First-principles data

According to revPBE+D3, RuGa2 (space group Fddd) has a lattice parameter a of 4.704 Å, a lattice parameter b of 8.098 Å and a c lattice constant of 8.679 Å. Measurements on it find a = 8.19, c = 8.712 Å (orthorhombic TiSi2 type, ceramic, powder XRD, on the paper's own axes). At the RPBE level, Li₂MoO₃(TeO₃) (space group P2₁/c, no. 14) shows a formation energy per atom of -1.68 eV/atom. According to TASK, MgAl₂O₄ spinel (at the r²SCAN equilibrium geometry) has a calculated bandgap of 7.88 eV. At the MS2 level, SrGa₂S₄ (space group Fddd, no. 70) shows a lattice parameter a of 12.253 Å, a lattice parameter b of 20.536 Å and a c lattice constant of 20.995 Å. Experimentally, SrGa2S4 (Fddd) has a = 12.222, b = 20.501, c = 20.843 Å (orthorhombic layered, single crystal, 293 K, Fddd setting, single-crystal XRD, on the paper's own axes). At the r2SCAN0 level, orthorhombic SiSe₂ shows a formation energy per atom of -0.58 eV/atom. When SiSe2 (Ibam) is measured, the formation enthalpy is -180 kJ/mol (298 K, thermochemical tables). According to BLYP, rock salt RbBr has a K_0 of 10 GPa. In experiments on it, the bulk modulus is 13.8 GPa. At the PBE+D3 level, orthorhombic SiS₂ shows an average volume per atom of 23.8 Å³ per atom. Experiment gives it a volume of 24.65 Å³/atom (diffraction). According to OFR2, CeOs4P12 (space group Im-3) has an average volume per atom of 15.5 Å³ per atom. According to HSE06+D3, AlOCl (space group Pmmn, no. 59) has a calculated direct gap E_g^dir of 7.74 eV. At the DFT (PBE) level, SrSeO₄ (space group P2₁/c, no. 14) shows a formation energy per atom of -1.67 eV/atom. In the lab, it shows a formation enthalpy of -1143 kJ/mol (298 K). At the rev-vdW-DF2 level, L21 Ru₂VGe shows a calculated bandgap of 0.00 eV. At the PET-OMat (a learned potential that was trained on PBE), at its own relaxed structure and not DFT's level, orthorhombic As₂O₅ shows a formation energy per atom of -1.05 eV/atom. As measured, it has a formation enthalpy of -924.9 kJ/mol (orthorhombic, 298.15 K).